Simulation summary

PET-MAD-S 1.6 (machine-learned potential) run on HfN (hafnium nitride) [F-43m, #216], (001)-plane biaxial strain: +2.4% finished: atomic volume = 15.0 Å^3/atom [experiment: unstrained HfN (Fm-3m): volume 11.53 Å³/atom (diffraction)]